DFT results

hexagonal ZnTe (zinc telluride) [P6$_4$22], (0001) biaxial strain, ε$_∥$ = +2.25%, ε$_⊥$ = 0 | bond-order (force field) (remark: doubtful: it relaxed to a cell whose proportions differ from the given one's by over 8%; without LO-TO splitting) | maximum zone-center phonon frequency (no LO-TO splitting): 239 cm^-1 [experiment: unstrained ZnTe (zinc blende, F-43m): highest zone-centre phonon 177 cm⁻¹ (single crystal, 300 K, off-resonance Raman)]
hexagonal AlAsBN [P$\bar{6}$m2], under an applied pressure of 4.5 GPa | PET-OMAD-S+D3(BJ) (machine-learned potential) (remark: without LO-TO splitting) | maximum zone-center phonon frequency (no LO-TO splitting): 957 cm^-1